Simulation summary

crystal & space group & case & theory & remark & result & measured \\
\hline
HfW$_2$N$_3$ & P2/m & - & PET-OMat-S (machine-learned potential) & without LO-TO splitting & highest zone-center phonon frequency 620 cm-1 & - \\
La$_3$NbO$_7$ & Cmcm & uniaxial [100] strain of +1.2% & PET-MAD-S 1.6 (machine-learned potential) & - & energy relative to the unstrained cell 1.047 meV/atom; uniaxial stress, positive in tension 1.934 GPa & - \\
PtPdSi$_2$ & Pmc2$_1$ & uniaxial [001] strain of +2% & GGA-PBEsol & - & calculated band gap 0.00 eV & - \\
rocksalt SnTe & Fm$\bar{3}$m & - & HSE & doubtful: the cell's symmetry or starting geometry may have kept it from a lower structure & calculated band gap 0.38 eV & band gap = 0.18 eV (rock salt) \\
Li$_5$F$_3$Cl$_2$ & R$\bar{3}$m & under 6 GPa pressure & r²SCAN & - & mean electron effective mass 0.77 m_e & - \\
Al2PAs & P3m1 & +2.4% biaxial strain in the (0001) plane & GFN1-xTB (tight binding) & - & volume 22.2 Å³/atom & - \\
LuNi$_5$Sn & Pnma & - & GGA-PBE & - & lattice constant a 7.974 Å; lattice constant b 4.816 Å; lattice constant c 10.19 Å & - \\
CuC5As3H4S & P21 & at 4 GPa & HSEsol & - & calculated band gap 0.00 eV & - \\
TiSiC$_2$ & P6$_3$mc & uniaxial [0001] strain of +3% & LAK & - & energy relative to the unstrained cell 10.96 meV/atom; uniaxial stress, positive in tension 9.639 GPa & - \\
ScAl$_3$O$_6$ & P$\bar{3}$m1 & under 8 GPa pressure & GGA-PBE & - & lattice constant a 3.101 Å; lattice constant c 11.54 Å; density 3.832 g/cm³; mean distance to the nearest neighbour 1.884 Å; shortest distance from Al to its first shell of neighbours 1.791 Å; longest distance from Al to its first shell of neighbours 2.008 Å & - \\
Na$_2$PtO$_2$ & Immm & (001) plane strained biaxially by +2.4%, remaining dimensions unchanged & GGA-PBEsol & - & mean electron effective mass 0.90 m_e & - \\
Pb$_2$GeS$_2$Se & P3m1 & - & revPBE & - & formation energy -0.38 eV/atom & - \\
WMo$_3$Te$_8$ & Pm & +2% (001) biaxial strain & PBE+rVV10L & - & volume 26.0 Å³/atom & - \\
Pt$_2$Sn$_3$ & P6$_3$/mmc & - & GGA-PBE & - & density 11.10 g/cm³; mean distance to the nearest neighbour 2.760 Å; lattice constant a 4.420 Å; lattice constant c 13.20 Å; mean distance from the Sn site to its first shell of neighbours 2.821 Å & a = 4.334, c = 12.96 Å (hexagonal, X-ray diffraction) \\
CaFe$_2$TiO$_6$ & R3 & - & TPSS & - & net magnetic moment 0.00 μB/atom & - \\
Zn5S4Te & I-4m2 & - & DFT-LDA & - & volume 20.3 Å³/atom & - \\
CoPd2NiGe4 & Pm & at 6 GPa & MACE-MPA-0 (machine-learned potential) & - & volume 14.4 Å³/atom & - \\
PbCu$_2$S$_2$ & I4/mmm & - & GGA-PBEsol & - & shear modulus (Hill average) 26.74 GPa; Young's modulus (Hill average) 72.51 GPa; elastic constant C11 136.5 GPa; elastic constant C12 52.02 GPa; elastic constant C13 63.35 GPa; elastic constant C33 123.0 GPa & - \\
RuPtNi2Ge4 & Pm & - & LAK & - & volume 14.9 Å³/atom & - \\
Pt$_2$GeSi & Pmn2$_1$ & - & TPSS & doubtful: it includes the strain energy of another functional's geometry & formation energy -0.55 eV/atom & - \\
Ti2SiGe & P2/m & -1.5% biaxial strain in the (001) plane & GGA-PBEsol & without LO-TO splitting & highest zone-center phonon frequency 366 cm-1 & - \\
Ga2SeS & P-6m2 & -1.6% uniaxial strain along [1-100] & MACE-MPA-0+D3(BJ) (machine-learned potential) & - & volume 23.3 Å³/atom & - \\
ScRuGe & P-62m & - & rSCAN & - & density of states within about 0.2 eV of the Fermi level 0.264 states/eV per atom & - \\
YLaSiGeO$_7$ & P1 & +2.4% (010) biaxial strain & GGA-PBE & - & hole mass (harmonic mean over directions) 2.608 m_e & - \\